V2GaC (space group No. 166) / LAK / density of states within about 0.2 eV of the Fermi level: 0.658 states/eV per atom / mean Fermi velocity: 3.105 10⁵ m/s / energy relative to the R3m structure: 68.65 meV/atom
LaO$_4$V (space group P4/nbm, no. 125), P = 1.5 GPa / DFT (r2SCAN) / calculated smallest direct gap: 2.974 eV
F$_6$HfMg (space group Fm-3m, no. 225) / DFT (r2SCAN) (remark: doubtful: two programs disagree under PBEsol) / mean distance from the Hf site to its 6 nearest neighbours: 1.999 Å
BaBiMoO$_6$ (space group P312, no. 149), using the BaMoSbO$_6$ cell parameters / DFT-PBEsol / lowest optical phonon at the zone centre (negative if imaginary): 16.55 cm⁻¹
Se$_2$Zr (space group Pbca, no. 61) / DD-r²SCANH / calculated smallest direct gap: 1.303 eV [lab value: Se2Zr (P-3m1): smallest direct gap 1.61 eV]
L12 Pd$_3$Pt / DFT-PBEsol / volume: 14.6 Å³ per atom
C$_2$HfV$_2$ (space group Immm, no. 71) / DFT-PBEsol / formation energy: -0.72 eV per atom
C$_2$Hf$_2$V (space group R-3m, no. 166) / PET-OMat-S (machine-learned potential) / volume: 13.3 Å³ per atom
La2OSe2 (space group Ibam) / MACE-MPA-0 (machine-learned potential) / formation energy: -2.65 eV per atom
AlInO$_3$ (space group Pmn2$_1$, no. 31) / DFT (r2SCAN) / volume: 16.1 Å³ per atom
Y3SeS2 (space group P-3m1) / DFT-PBEsol / elastic constant C33: 125.7 GPa / elastic constant C44: 78.24 GPa / Drude plasma energy (mean over directions): 5.452 eV / Drude plasma energy (in the basal plane): 5.514 eV / Drude plasma energy (along c): 5.327 eV / resistivity times mean free path, ρλ (mean over directions): 12.68 10⁻¹⁶ Ω m²
AuSr (space group R-3m, no. 166) / DFT-PBEsol / density of states within about 0.2 eV of the Fermi level: 0.539 states/eV per atom / mean Fermi velocity: 5.729 10⁵ m/s / shear modulus (Hill average): 9.38 GPa / Young's modulus (Hill average): 25.12 GPa / elastic constant C11: 68.78 GPa / elastic constant C12: 48.67 GPa
AlInO$_6$W (space group P-31c, no. 163), under biaxial strain of +2% in the (0001) plane / hybrid DFT (HSE06) / calculated band gap: 3.88 eV
MoRu$_2$Si (space group P4/mmm, no. 123) / hybrid DFT (HSE06) / volume: 13.2 Å³ per atom
CdMg3STe3 (space group R3m) / DFT-PBEsol / static dielectric constant: 8.7
Al$_3$Cu$_3$Hf$_3$IrNi$_2$ (space group Imm2, no. 44) / DFT-PBEsol / density of states within about 0.4 eV of the Fermi level: 0.475 states/eV per atom / shear modulus (Hill average): 45.63 GPa / Young's modulus (Hill average): 125.6 GPa / highest zone-centre vibration of the computed cell: 309.6 cm⁻¹ / energy of mixing from HfIrCuAl and HfNiCuAl in the F-43m structure: 5.296 meV/atom / Poisson's ratio (Hill average): 0.376